Computed values

Within DFT (r2SCAN), NiRu3P4 [Pm, no. 6] is found to have a volume of 13.3 Å³ per atom. Zr3PdZn2 [P4mm, no. 99] was studied in DFT (r2SCAN), where its volume equals 18.6 Å³ per atom. Within r2SCAN+rVV10, Rb3Tl2InI6 [C2/m, no. 12] is found to have a volume of 45.3 Å³ per atom. Within DFT (r2SCAN), Cu2O2F [I4/mmm, no. 139] is found to have a volume of 13.6 Å³ per atom. Within DFT (r2SCAN), PtAlO2 [R-3m, no. 166] is found to have a volume of 10.4 Å³ per atom. In experiments on SmMgTl (P-62m), the volume is 25.92 Å³/atom (diffraction). Within DFT (r2SCAN), SmMgTl [P-62m, no. 189] is found to have a volume of 26.3 Å³ per atom. Within DFT (r2SCAN), Na5SrTaP4 [Cc, no. 9] is found to have a volume of 25.0 Å³ per atom. Within DFT (r2SCAN), Sr3Ce2ZrN6 [C2/m] is found to have a volume of 16.2 Å³ per atom. Y3Rh4Sn4 [Immm, no. 71] was studied in DFT (r2SCAN), where its volume equals 21.5 Å³ per atom. Within r2SCAN+rVV10, SrEu2AsCl3 [P4/mmm, no. 123] is found to have a volume of 30.4 Å³ per atom. Within DFT (r2SCAN), IrAlSi [Pmn21, no. 31] is found to have a volume of 14.3 Å³ per atom. CuZnP2O7 [P-1, no. 2] was studied in r2SCAN+U, where its volume equals 11.2 Å³ per atom. La2Ni7P4 [Pmn21, no. 31] was studied in DFT (r2SCAN), where its volume equals 14.4 Å³ per atom. Y3As2P [P-3m1, no. 164] was studied in DFT (r2SCAN), where its volume equals 24.1 Å³ per atom. Within DFT (r2SCAN), ScHfRhPd [F-43m, no. 216] is found to have a volume of 17.5 Å³ per atom. Zr2NiPt [Amm2, no. 38] was studied in DFT (r2SCAN), where its volume equals 18.0 Å³ per atom. Within r2SCAN+rVV10, C13H10Br2N2O [P21212, no. 18] is found to have a volume of 11.1 Å³ per atom. Within DFT (r2SCAN), Ti4Ta2Nb5 [P-1, no. 2] is found to have a volume of 17.7 Å³ per atom. Within DFT (r2SCAN), Sr2Mg3ZnGe4 [P-4m2, no. 115] is found to have a volume of 22.5 Å³ per atom. Within r2SCAN+rVV10, CsHgGa2I8 [P-3, no. 147] is found to have a volume of 41.7 Å³ per atom. In experiments on AlPO4 (P3121), the volume is 12.86 Å³/atom (diffraction). ATO-type aluminium phosphate was studied in DFT (r2SCAN), where its volume equals 17.5 Å³ per atom. Within r2SCAN+rVV10, RbLi2Br2Cl [Cmcm, no. 63] is found to have a volume of 26.9 Å³ per atom. Within DFT (r2SCAN), EuOsIrSi2 [I-4m2] is found to have a volume of 17.3 Å³ per atom. Within DFT (r2SCAN), Ca2MgS3 [P-3m1] is found to have a volume of 21.2 Å³ per atom. ScCrMnC2 [C2/m, no. 12] was studied in DFT (r2SCAN), where its volume equals 11.3 Å³ per atom. YbOsO3 [Cmcm, no. 63] was studied in DFT (r2SCAN), where its volume equals 11.3 Å³ per atom. Experimentally, C12H20Cl8N2Ni3O2 (P-1) has a volume of 12.25 Å³/atom (diffraction). C12H20Cl8N2Ni3O2 [P-1, no. 2] was studied in r2SCAN+rVV10, where its volume equals 11.6 Å³ per atom. Ni12PtGa3 [P4/mmm, no. 123] was studied in DFT (r2SCAN), where its volume equals 11.3 Å³ per atom. Cs2SnBr4Cl2 [C2/m, no. 12] was studied in r2SCAN+rVV10, where its volume equals 33.2 Å³ per atom. Within DFT (r2SCAN), CuAg3In [P-1, no. 2] is found to have a volume of 17.0 Å³ per atom. Mn3GeN [Pm-3m, no. 221] was studied in DFT (r2SCAN), where its volume equals 12.8 Å³ per atom. Within DFT (r2SCAN), Y2Mn2Zn15 [R-3m, no. 166] is found to have a volume of 15.6 Å³ per atom.